How well do first-principles methods describe orthorhombic SnF2?

### Volume
| source | value | notes |
|---|---|---|
| optB86b-vdW | 17.33 Å³/atom | calculated |
| SevenNet-l3i5 (machine-learned potential) | 19.11 Å³/atom | calculated |
| r2SCAN+rVV10 | 17.01 Å³/atom | calculated |
| rev-vdW-DF2 | 17.27 Å³/atom | calculated |
| r2SCAN | 18.26 Å³/atom | calculated |
| PET-OMat-S (machine-learned potential) | 19.41 Å³/atom | calculated |
| PBE | 19.36 Å³/atom | calculated |
| PET-MAD-S 1.6 (machine-learned potential) | 18.02 Å³/atom | calculated |
| PBEsol | 17.47 Å³/atom | calculated |
| vdW-DF-cx | 17.3 Å³/atom | calculated |
| lab | 18.11 Å³/atom | diffraction |